Computed values

crystal; space group; system; expt.; functional; remark; volume [Å³ per atom]
Sr2LaNbO6; C2/m; -; -; DFT-HSE06; -; 15.1
Mg2TeS; P-4m2; -; -; PET-MAD-S 1.6 (machine-learned potential); -; 27.7
MgPt2Ga; P4/mmm; -; -; TM; -; 14.7
CdHg2ZnS4; Cm; -0.5% uniaxial strain along [100]; -; DFT-r2SCAN; -; 24.0
Au; R-3m; -; Au (Fm-3m): volume = 16.88 Å³/atom (293 K, diffraction); DFT-PBEsol; -; 17.0
Ca2NiSbO6; Fm-3m; -; -; DFT-PBEsol; -; 11.4
Zr2PtAl3; P3m1; -; -; BLYP; -; 19.5
TaSi; Pnma; -1% uniaxial strain along [001]; -; HSEsol+SOC; -; 14.8
Ta2WMo; P4/mmm; -; -; EAM (force field); -; 16.7
Al8As7N; F-43m; -; -; DFT-r2SCAN; -; 20.9
P; P2/m; +1% uniaxial strain along [010]; unstrained P (Cmce): volume = 19.03 Å³/atom (293 K, diffraction); HSE06+D3(BJ); -; 18.1
PbZn3Se2Te2; R3m; -; -; DFT-HSE06; -; 29.3
In4NAs3; R3m; -2.4% biaxial strain in the (0001) plane; -; TM; -; 23.9
VFe3; Pm-3m; -0.5% uniaxial strain along [111]; -; DFT-PBEsol; doubtful; 10.7
SnGe4O9; C2; -; -; DFT-PBEsol; -; 12.7
InAl2P2Sb; P3m1; +3.6% biaxial strain in the (0001) plane; -; DFT-r2SCAN; -; 26.2
SrMgTe2; R-3m; -; -; r²SCAN0; -; 31.3
LaTiNi2Zn; I-4m2; -; -; OFR2; -; 17.0
NiAgSn8; C222; -; -; DFT-PBEsol; -; 23.6
CoCuNi2; P2/m; -; -; DFT-HSE06; doubtful: the cell isn't fully relaxed; 11.8
Ba2InSi3; Cm; -; -; DFT-PBEsol; -; 26.7
MgMn2O3; Immm; -; -; r²SCAN+rVV10; not the ground state; 10.4
Al2GaP3; R3; -; -; DFT-PBEsol; -; 20.4
Ga4As3Sb; R3m; -; -; DFT-HSE06; -; 24.4